When unstrained BiVO4 (I41/amd) is measured, the volume is 14.63 Å³/atom (diffraction). Within MACE-MPA-0 (machine-learned potential), tetragonal zircon bismuth orthovanadate in I41/amd, #141 (-0.8% uniaxial strain parallel to [100]) is found to have a V/N of 14.7 Å3/atom.
Within DFT (PBEsol), MoW3Ge8 in Immm, #71 is found to have a V/N of 14.9 Å3/atom.
Ag2CdGeS4 in I-42m, #121 (-2% uniaxial strain parallel to [100]) was studied in PET-OMat-S (machine-learned potential), where its V/N equals 23.5 Å3/atom.
Ge3SeTe2 in P3m1, #156 ((0001) plane strained biaxially by -1.2%) was studied in DFT (r2SCAN), where its V/N equals 26.3 Å3/atom.